rhombohedral Ti3Fe2Co2Sn (R-3m, no. 166), double counting: fixed, kelvin: 600 by PBEsol+DMFT at 600 K with a fixed double counting, paramagnetic → DMFT-calculated electronic gap of the paramagnet 0.0 eV, m*/m_DFT from DMFT 1.8, electronic specific heat coefficient γ per formula unit from dynamical mean-field theory 43.3 mJ/(mol K²), largest long-lived local moment along one axis in paramagnetic DMFT 0.5 μ_B, largest equal-time local moment along one axis in DMFT 1.72 μ_B
CsRbO (P21/c) by HSE → calculated E_gap 2.96 eV
tetragonal Ba3FeS5 (I4/mcm, no. 140) by r²SCAN+rVV10 → ρ 4.39 g/cm3, formation energy ΔE_cp relative to the most competing phases 35 meV per atom, cohesive energy per atom 4.79 eV/atom, D(E_F) 0.54 per eV per atom
orthorhombic BiMn2O2(PO4) (Cmc21, no. 36) by r²SCAN+U → largest site-resolved magnetic moment 4.14 μ_B, μ_0M 0.00 T, lowest energy among non-FM spin configurations, referenced to FM -16 meV per magnetic atom
Bi2NiFeO6 (Pc) by r²SCAN+U → formation enthalpy -1.32 eV/atom
orthorhombic LaNi5Sb3 (Cmcm, no. 63) by r²SCAN → atomic volume 17.6 Å^3/atom
Pa (I4/mmm) by r²SCAN → formation enthalpy 0.00 eV/atom
6H-BaFeO2F by HSE → calculated smallest direct band-gap energy E_g,dir 3.89 eV
cubic Laves phase NaAu2 by r²SCAN → magnetization M 0.00 μ_B/atom
cubic BeGa2O4 (Fd-3m, no. 227) by r²SCAN → calculated E_gap 4.82 eV
LaF4 (P-6) by r²SCAN → ρ 5.07 g/cm3, formation energy ΔE_cp relative to the most competing phases 67 meV per atom, cohesive energy per atom 5.04 eV/atom
trigonal SrAlSiH (P3m1, no. 156) by diffusion Monte Carlo on cohesion (with LDA's fixed nodes) → DMC atomization energy per atom 3.52 eV/atom
orthorhombic ReCoP (Pnma, no. 62), non-spin-polarized by r²SCAN → modulus of elasticity in shear 109 GPa, Young modulus 292 GPa
Na2IrTeO6 (R3) by r²SCAN (remark: the magnetic order is undecided) → magnetization M 0.10 μ_B/atom
monoclinic RbCuMnF6 (C2/c, no. 15) by r²SCAN+rVV10 → spin polarisation of the current along its most favourable direction 0.0 %, largest altermagnetic band splitting 0.00 eV, mean altermagnetic spin-splitting energy ⟨ΔE⟩ 0.000 eV
orthorhombic TlHgCl3 (Pnma, no. 62) by r²SCANh → calculated E_gap 3.78 eV [experiment: band gap 2.74 eV (single crystal, 292 K, optical absorption edge)]